Computed values

We ran HSE06@PBE on a neutral Se(i) center in Zn5MgSe3Te3 in P3m1 (36-atom cell) and found that its calculated largest gap near E_F is 1.379 eV and its calculated HOMO-LUMO energy gap ΔE_HL is 1.379 eV.
When a H(C) center in CSi7 in R3m (1 in 4) is calculated with GGA-PBEsol (remark: doubtful: the average over energy may be far from the value at the Fermi level itself, and can even change the other way), the N(E) within ~0.4 eV of E_F is 0.083 states/eV per atom.
When the (10-10) surface of ZrOs2 in P63/mmc (13.4 Å film) is calculated with DFT-LDA, the E_vac − E_F is 3.66 eV.
We ran GGA-PBEsol on Ge3Sn3N8 in C2 and found that its average distance from Sn to its 4 nearest neighbors is 2.042 Å.
We ran PET-OMat-S (machine-learned potential) on Li4C2PN3 in Amm2 and found that its highest zone-center phonon frequency of the computed cell is 1982 cm-1 and its alloy formation enthalpy from the I4/mmm parent compounds Li2CN2 and Li2CP2 is 52.08 meV atom⁻¹.
When Cu5Ni (100) in C2/m (8.2 Å film) is calculated with DFT-LDA, the N(E) within ~0.2 eV of E_F is 0.445 states/eV per atom.
When a neutral V(Ti) center in antiferrodistortive TiSrO3 (40-atom cell, from the pure elements) is calculated with GGA-PBEsol, the E_f is 15.19 eV.
When ZnAu (11-20) in P6_3/mmc (8.1 Å film) is calculated with GGA-PBE, the calculated energy gap is 0.00 eV. Experimentally, bulk ZnAu (CsCl type, Pm-3m) has a band gap of 0 eV (a metal, no gap).
We ran PBE+D2 on MoNbSSe3 in P3m1 and found that its N(E) within ~0.4 eV of E_F is 0.388 states/eV per atom.
When orthorhombic PtSi (010) (3.6 Å film) is calculated with GGA-PBE, the mean NN distance is 2.441 Å, the vertical distance between the film's topmost and bottommost nuclei is 2.615 Å and the minimum distance between any two atoms is 2.441 Å.
We ran GGA-PBE on Al2CuAgO4 in P-6m2 and found that its formation energy per atom is -1.97 eV atom⁻¹.
When a two-dimensional structure of VWSe3S is calculated with GGA-PBE, the N(E) within ~0.4 eV of E_F is 0.477 states/eV per atom.
When a Sn(Pb) center in PbCs2O3 in Cmc2_1 (1 in 6) is calculated with r²SCAN+rVV10, the calculated largest gap near E_F is 2.047 eV and the calculated HOMO-LUMO energy gap ΔE_HL is 2.047 eV.
When Mn2CdS4 in Fd-3m is calculated with SevenNet-l3i5 (machine-learned potential) (remark: not the ground state), the C11 is 59.42 GPa, the C12 is 62.01 GPa, the C44 is 22.48 GPa and the highest zone-center phonon frequency of the computed cell is 347.8 cm-1.
When TiZrHf2N4 in P2/m is calculated with GGA-PBEsol, the N(E) within ~0.4 eV of E_F is 0.363 states/eV per atom, the G_VRH is 171.0 GPa, the VRH Young's modulus is 425.7 GPa and the ν (Hill average) is 0.244.
We ran r²SCAN on Ti3MoN2 in C2 and found that its a-axis length is 5.900 Å, its cell length b is 8.593 Å, its c-axis lattice parameter is 4.168 Å, its density is 5.938 g cm⁻³, its mean NN distance is 2.025 Å and its average distance from Ti to its 3 nearest neighbors is 2.069 Å.
We ran WC on MgPbSe2 (11-20) in R-3m (4.1 Å film) (remark: doubtful: it includes the strain energy of another functional's geometry) and found that its surface energy per unit area is 0.39 J/m2.
When TiK2F6 in P-3m1 is calculated with SevenNet-0 (machine-learned potential), the atomic volume is 15.6 Å³ per atom. As measured, TiK2F6 (P-3m1) has a volume of 14.63 Å³/atom (diffraction).
We ran SevenNet-0 (machine-learned potential) on MgCu2-type Ni2Y and found that its atomic volume is 15.4 Å³ per atom. As measured, it has a volume of 15.36 Å³/atom (diffraction).
When a sheet of MoSeTe in P63mc (3 layers) is calculated with HSEsol (remark: doubtful), the electron affinity is 5.42 eV.
We ran GGA-PBE on the (110) surface of MoFePtNi in P4mm (5.7 Å film) and found that its net spin moment is 0.81 μB/atom.
We ran PW91 on a Sb(Mg) center (site 2 of 2) in Mg3B2S6 in Pnnm (16.7% Sb) and found that its calculated largest gap near E_F is 1.285 eV and its calculated HOMO-LUMO energy gap ΔE_HL is 0.000 eV.
When MgGeP2 in Pna2_1 is calculated with PET-MAD-S 1.6 (machine-learned potential), the atomic volume is 22.3 Å³ per atom.
When a Nb(W) center in MoWGe2Si2 in P4mm (1 in 4) is calculated with GGA-PBE, the N(E) within ~0.4 eV of E_F is 0.242 states/eV per atom.
When a (111)-oriented film of Au (about 12 Å thick, with Pd for the outermost Au) is calculated with GGA-PBEsol, the mean NN distance is 2.806 Å, the thickness d from the bottommost to the topmost atom is 9.162 Å and the substituent–host NN distance in the slab is 2.784 Å.
We ran vdW-DF-C09 on Y2CH2 in P-3m1 and found that its N(E) within ~0.4 eV of E_F is 0.180 states/eV per atom.
When AlGaIn2Sb4 (010) in Cm (9.1 Å film) is calculated with PBEsol0, the E_vac − E_VBM is 5.37 eV.
We ran GGA-PBE on stage-1 LiC6 (remark: doubtful: it includes the strain energy of another functional's geometry) and found that its formation energy per atom is -0.12 eV atom⁻¹.
We ran PBE+D3(BJ) on 1T-TiSe2 and found that its atomic volume is 20.5 Å³ per atom. Experiment gives it a volume of 21.60 Å³/atom (diffraction).
When a neutral Ti-on-Ta antisite in TiTaSi4 in F222 (36-atom cell, from the pure elements) is calculated with r²SCAN, the E_f is -0.31 eV.
We ran MACE-MPA-0 (machine-learned potential) on wurtzite CdO (11-20) (3.6 Å film) and found that its surface energy per unit area is 0.58 J/m2. Experiment gives CdO (Fm-3m) a mean surface energy of 0.5 J/m² (rough surface enthalpy from heat of dissolution of powder, heat of solution calorimetry).
We ran GGA-PBE on Mo5Ti (101) in P4/mmm (9.0 Å film) and found that its surface energy per unit area is 3.01 J/m2.